{"formula": "Ga4NAs3", "sg": "Amm2", "case": "neutral Ga vacancy (next to 2 N), 32-atom cell", "xc": "r2SCAN meta-GGA", "average outward displacement of the defect's nearest neighbors [Å]": 0.595, "maximum change in position of a host atom [Å]": 0.599}
{"formula": "W₆Ag", "sg": "C2/m", "xc": "r²SCAN+rVV10", "remark": "doubtful: it includes the strain energy of another functional's geometry", "formation enthalpy [eV atom⁻¹]": 0.37}
{"formula": "MgYPdAg", "sg": "F-43m", "case": "(110) surface, 21.6 Å film", "xc": "r2SCAN meta-GGA", "mean NN distance [Å]": 2.871, "slab thickness d between the centres of the outermost atoms [Å]": 19.58, "closest atom–atom distance [Å]": 2.750}
{"formula": "RhCoAl₂(110) surface", "sg": "Fm-3m", "case": "film 4.1 angstroms in thickness", "xc": "GGA-PBEsol", "surface energy [J m-2]": 2.33}
{"formula": "Hf₂Pt₂InSb", "sg": "I-42d", "xc": "vdW-DF-cx", "formation enthalpy [eV atom⁻¹]": -0.84}
{"formula": "Sc₆IrSb₂", "sg": "P31m", "xc": "rMS-RPBEl", "D(E) averaged from about 0.4 eV below to about 0.4 eV above EF [states/eV per atom]": 1.038}
{"formula": "Mg₅Ta₃N₈", "sg": "R-3m", "case": "neutral point defect Oᵢ, 32-atom simulation cell", "xc": "BEEF-vdW", "D(E) averaged from about 0.4 eV below to about 0.4 eV above EF [states/eV per atom]": 0.156}
{"formula": "ScAgS₂", "sg": "P3m1", "xc": "HSE06 hybrid DFT", "calculated E_gap [eV]": 2.62}
{"formula": "SbSeO", "sg": "C2", "case": "nanosheet, layer number N = 1", "xc": "GGA-PBEsol", "IP [eV]": 4.77}
{"formula": "In₃S₄", "sg": "I4₁/amd", "case": "point defect W_In (6-fold site), 1/12 substitution", "xc": "N12", "remark": "doubtful: it includes the strain energy of another functional's geometry", "substitution energy [eV]": 0.33}
{"formula": "Cr", "sg": "Pm-3n", "case": "point defect Pd_Cr (12-fold site), 1/32 substitution", "xc": "r2SCAN meta-GGA", "substitution energy [eV]": 0.60}
{"formula": "Sn₂PtS₅Se", "sg": "Cm", "case": "nanosheet, layer number N = 1", "xc": "r²SCAN+D3(BJ)", "remark": "doubtful", "electron affinity χ [eV]": 4.77}
{"formula": "FrLiHgSe₂", "sg": "I-4m2", "xc": "HSE06 hybrid DFT", "hole effective mass (harmonic mean over directions) [m_e]": 0.433}
{"formula": "MnFeB₂", "sg": "Amm2", "xc": "GGA-PBEsol", "volume [Å3/atom]": 7.9}
{"formula": "ZrPd₂Si₂", "sg": "Cmc2₁", "xc": "HSE06 hybrid DFT", "calculated E_gap [eV]": 0.00}
{"formula": "UIrSn", "sg": "P-62m", "case": "neutral U vacancy, 27-atom cell", "xc": "GGA-PBEsol", "average outward displacement of the defect's nearest neighbors [Å]": -0.013, "maximum change in position of a host atom [Å]": 0.293}
{"formula": "Rb₂CrCl₄", "sg": "I4/mmm", "xc": "vdW-DF-cx", "net magnetization [μ_B/atom]": 0.57}
{"formula": "Ga₃Al₂P₃Sb₂(100) surface", "sg": "Imm2", "case": "film 6.1 angstroms in thickness", "xc": "HSE06 hybrid DFT", "electron affinity χ [eV]": 4.72}
{"formula": "monoclinic HfO₂(110) surface", "case": "film 3.6 angstroms in thickness", "xc": "r²SCAN+D3(BJ)", "electron affinity χ [eV]": 2.21, "lab value": "HfO2 (phase not stated): electron affinity = 2.5 eV"}
{"formula": "GeSi5", "sg": "P21/m", "xc": "GGA-PBEsol", "formation enthalpy [eV atom⁻¹]": 0.01}
{"formula": "double perovskite LiLa₂MoO₆", "xc": "HSE06 hybrid DFT", "lattice parameter a [Å]": 5.584, "length of lattice vector b [Å]": 5.702, "lattice constant c [Å]": 9.632, "lab value": "a = 5.594, b = 5.692 Å (299.7 K, neutron powder diffraction, on the paper's own axes)"}
{"formula": "rhombohedral perovskite LaCuO₃", "case": "point defect Ge_Cu, 1/8 substitution", "xc": "PBEsol+DMFT", "largest screened d-shell local moment in the paramagnetic phase [μ_B]": 0.428, "max. instantaneous d moment [μ_B]": 0.997}
{"formula": "CdZn₅S₆", "sg": "Cm", "case": "neutral point defect V_Zn (site 4 of 5), 24-atom simulation cell", "xc": "PBEsol+D3(BJ)", "remark": "doubtful: the moment doesn't fit the electron count, so bands are partly filled on this k-mesh", "calculated maximum bandgap in the neighbourhood of the Fermi energy [eV]": 1.718, "calculated energy gap between occupied and unoccupied states [eV]": 0.000}
{"formula": "SrSnZnSb2", "sg": "Cmc21", "xc": "GGA-PBEsol", "volume [Å3/atom]": 28.2}